When rhombohedral BiFeO3 (-2.25% biaxial strain parallel to (0001)) is calculated with SCAN, the largest spin moment on one atom is 3.947 μB. Experiment gives unstrained BiFeO3 (rhombohedrally distorted perovskite, R3c) an ordered moment of 4.11 μB (single crystal, for Fe).

When VWN2Se2 [P4/mmm] (+1.5% biaxial strain parallel to (001)) is calculated with PBE+D3(BJ), the largest spin moment on one atom is 1.042 μB, the energy relative to the unstrained cell is 11.04 meV/atom and the mean in-plane stress, positive in tension is 8.256 GPa.

We ran DFT (r2SCAN) on CuZr [Pm-3m] (remark: doubtful) and found that its largest spin moment on one atom is 0.000 μB.

When Gd3Pd4Si4 [Immm] is calculated with PBE+U, the largest spin moment on one atom is 6.950 μB.

When Rb4BaV5O15 [C2/m] is calculated with DFT (r2SCAN), the largest spin moment on one atom is 0.600 μB.

We ran DFT (r2SCAN) on Cu7NiO8 [R-3m] and found that its largest spin moment on one atom is 1.550 μB.

When NdOBr [Cmme] (+0.75% uniaxial strain along [100]) is calculated with DFT (PBEsol), the largest spin moment on one atom is 2.832 μB, the energy relative to the unstrained cell is 0.388 meV/atom and the uniaxial stress, positive in tension is 0.737 GPa.

We ran DFT (PBE) on Cr8GeSi13 [Cm] and found that its largest spin moment on one atom is 0.350 μB.

We ran DFT-LDA on CuAlCr4S8 [F-43m] (+1% biaxial strain parallel to (111)) and found that its largest spin moment on one atom is 3.022 μB. In the lab, unstrained CuAlCr4S8 (F-43m) shows an ordered moment of 2.2 μB (for Cr, 2 K, powder neutron diffraction).

When BaMnSb2 [I4/mmm] is calculated with HSE03, the largest spin moment on one atom is 4.221 μB. When it is measured, the ordered moment is 3.95 μB (for Mn, at 4 K, by neutron diffraction, on a single crystal).

When calcite-type NiCO3 is calculated with DFT (r2SCAN), the largest spin moment on one atom is 1.668 μB. As measured, it has an ordered moment of 1.9 μB (for Ni, at 4.5 K, by neutron diffraction, on a powder).

We ran DFT (PBE) on Cr3Co3B [Fd-3m] and found that its largest spin moment on one atom is 0.000 μB.

We ran DFT (r2SCAN) on KScNiF6 [Imma] and found that its largest spin moment on one atom is 1.760 μB.

We ran hybrid DFT (HSE06) on Li2MnTa3O8 [R3m] and found that its largest spin moment on one atom is 4.415 μB.

We ran PBE+U on V2WO8 [Cm] and found that its largest spin moment on one atom is 0.000 μB.

We ran PBE+D3(BJ) on Ti2ReMoS8 [P3m1] (+2.25% shear strain between [11-20] and [1-100]) and found that its largest spin moment on one atom is 0.311 μB, its energy relative to the unstrained cell is 1.105 meV/atom and its shear stress is 0.960 GPa.

When Pb3V4O13 [R3m] is calculated with DFT (r2SCAN), the largest spin moment on one atom is 0.000 μB.

When KNaCoF4 [Fmm2] is calculated with DFT (r2SCAN) (remark: doubtful: the cell isn't fully relaxed), the largest spin moment on one atom is 2.689 μB.

We ran WC on Na4RuIrO6 [C2] (uniaxial strain ε = +1.5% along [100]) and found that its largest spin moment on one atom is 1.167 μB.

We ran DFT (PBEsol) on FeIr [R-3m] (-1.5% biaxial strain parallel to (0001)) and found that its largest spin moment on one atom is 2.460 μB, its energy relative to the unstrained cell is 12.68 meV/atom and its mean in-plane stress, positive in tension is -10.65 GPa.

When AgTl2CrF6 [Fm-3m] is calculated with PBE+U, the largest spin moment on one atom is 2.930 μB.

We ran DFT (r2SCAN) on Mo4Mn2InO17 [P-3m1] and found that its largest spin moment on one atom is 2.480 μB.

When La2CoMnO6 [P2_1/c] is calculated with DFT (r2SCAN), the largest spin moment on one atom is 3.050 μB.

When Li11Gd2Pb5 [P-3m1] is calculated with PBE+U, the largest spin moment on one atom is 6.990 μB.